Computed values

[PBE] MnFePt2 in Pmmm, no. 47, -0.8% uniaxial strain parallel to [010]: lattice parameter a = 2.787 Å, b = 3.665 Å, cell parameter along the c axis = 5.563 Å, density = 14.64 g/cm³, average nearest-neighbor distance ⟨d_NN⟩ = 2.686 Å, minimum first-shell coordination distance d_min of Fe = 2.682 Å
[PET-OMAD-S+D3(BJ) (machine-learned potential)] SnPtS4 in P2/m, no. 10, (001) biaxial strain, ε = -1%: ΔE vs. the undeformed cell = 1.285 meV per atom, direction-averaged in-plane stress σ_ip (positive for tension) = -1.119 GPa
[GW (G₀W₀@PBE)] rhombohedral KNbO3, -2% uniaxial strain parallel to [0001]: theoretical lowest direct bandgap = 4.614 eV
[LDA] In2Al3N5 in R3m, no. 160, (0001) biaxial strain, ε = -1%: directionally averaged hole effective mass (harmonic mean) = 0.571 m_e
[PBEsol] ScTaO4 in Pc, no. 7: B_0 = 181 GPa
[PBE] Nb2AsP in Imm2, no. 44: longest P bond length in the first coordination shell = 2.572 Å
[PBEsol] Ba2ZrPbO6 in P4/mmm, no. 123, +3% uniaxial strain parallel to [001] (remark: doubtful: the gap is so narrow that the bands may be inverted): electron band mass = 0.18 m_e
[optB88-vdW] Sc2GaAlO6 in Cm, no. 8: electron band mass = 0.61 m_e
[r2SCAN] PbSrZr2O6 in Pmm2 (remark: doubtful): directionally averaged hole effective mass (harmonic mean) = 1.909 m_e
[PBE0@PBE] In6Se5S, free-standing 2D crystal, +2% equibiaxial in-plane strain: theoretical lowest direct bandgap = 2.597 eV
[LDA] LaYSc2O6 in P3m1, no. 156 (remark: doubtful: it includes the strain energy of another functional's geometry): ΔH_f = -3.74 eV atom⁻¹
[SCAN] Mn3Fe3GaBi in P-6m2, no. 187: magnetic moment per atom = 1.88 μ_B/atom
[PBEsol] TaNbC2 in P4/mmm, no. 123: B_0 = 338 GPa
[PBE] fcc Ag: B_0 = 91 GPa [experiment: bulk modulus = 101 GPa (fcc, 298 K)]
[PBEsol] Sn2Sb2Te5 in P1, no. 1: volume = 32.3 A^3/atom
[PET-OMAD-S (machine-learned potential)] TiMoN in I-4m2, no. 119: G_VRH = 104.3 GPa, VRH Young's modulus = 270.2 GPa, elastic tensor component C11 = 428.9 GPa, elastic tensor component C12 = 129.0 GPa, elastic tensor component C13 = 165.8 GPa, elastic tensor component C33 = 249.8 GPa
[PET-OMAD-S (machine-learned potential)] hexagonal close-packed Al: volume = 16.3 A^3/atom [experiment: Al (Fm-3m): volume = 16.41 Å³/atom (diffraction)]
[r2SCAN] CaHgGeSb2 in P-6m2, no. 187, under biaxial strain of -2.4% in the (0001) plane, other dimensions fixed: average nearest-neighbor distance ⟨d_NN⟩ = 2.782 Å, minimum first-shell coordination distance d_min of Hg = 2.758 Å, longest Hg bond length in the first coordination shell = 2.776 Å
[PET-OMat-S (machine-learned potential)] MnZn3 in R-3m, no. 166 (remark: not the ground state): energy relative to the P63/mmc phase = 94.13 meV per atom
[LDA] BaZn2P2 in P-3m1: volume = 20.8 A^3/atom [experiment: BaZn2P2 (I4/mmm): volume = 21.37 Å³/atom (diffraction)]
[MACE-MPA-0 (machine-learned potential)] wurtzite GaP in P63mc, no. 186: ΔH_f = -0.42 eV atom⁻¹ [experiment: GaP (cubic, F-43m): formation enthalpy = -102 kJ/mol]
[r2SCAN] IrAl3 in R-3m, no. 166, -1.6% uniaxial strain parallel to [1-100]: lattice parameter a = 2.846 Å, cell parameter along the c axis = 25.27 Å, density = 7.603 g/cm³, average nearest-neighbor distance ⟨d_NN⟩ = 2.615 Å, minimum first-shell coordination distance d_min of Al = 2.562 Å, longest Al bond length in the first coordination shell = 2.888 Å
[rigid-ion Morse (force field)] GeSiO4 in Cmmm, +0.8% biaxial strain in the (001) plane (remark: without LO-TO splitting): highest-frequency Γ mode without LO–TO splitting = 990 cm-1
[PBEsol] ZrSiO4 in P21, no. 4, at the lattice parameters of ZrTiO4: theoretical band gap E_g = 2.52 eV [experiment: unstrained ZrSiO4 (amorphous): band gap = 6.0 eV]
[LDA] HgMg3S4 in P3m1, no. 156: directionally averaged hole effective mass (harmonic mean) = 0.432 m_e
[PBE] Sc2ZrN2S2 in P-6m2, no. 187: electron band mass = 0.82 m_e
[PBEsol] InAl3AsBi3 in Cm, no. 8, (001) biaxial strain, ε = +2.4%: ΔE vs. the undeformed cell = 7.453 meV per atom, direction-averaged in-plane stress σ_ip (positive for tension) = 1.596 GPa
[PBEsol] PbSiGe2 in R3m, no. 160: volume = 26.0 A^3/atom
[PBE+D3(BJ)] HfPtS4 in P2/m: lowest optical-branch frequency at the BZ center (negative for an imaginary mode) = -83.30 cm-1
[r2SCAN] delta-AuSn, +4.5% shear, axes [0001] and [11-20]: DOS near E_F (about ±0.2 eV) = 0.318 states/eV per atom, avg. Fermi velocity v_F = 11.59 10⁵ m/s, ΔE vs. the undeformed cell = 3.513 meV per atom, shearing stress (τ) = 1.153 GPa
[LDA] 2H-CuGaO2 in P63/mmc, no. 194, (11-20) biaxial strain, ε = -0.5%: relative change in the (11-20) interplanar spacing = 0.410 %
[r²SCAN+rVV10] SrZrPt2Bi2 in R3m (remark: doubtful: it includes the strain energy of another functional's geometry): ΔH_f = -0.87 eV atom⁻¹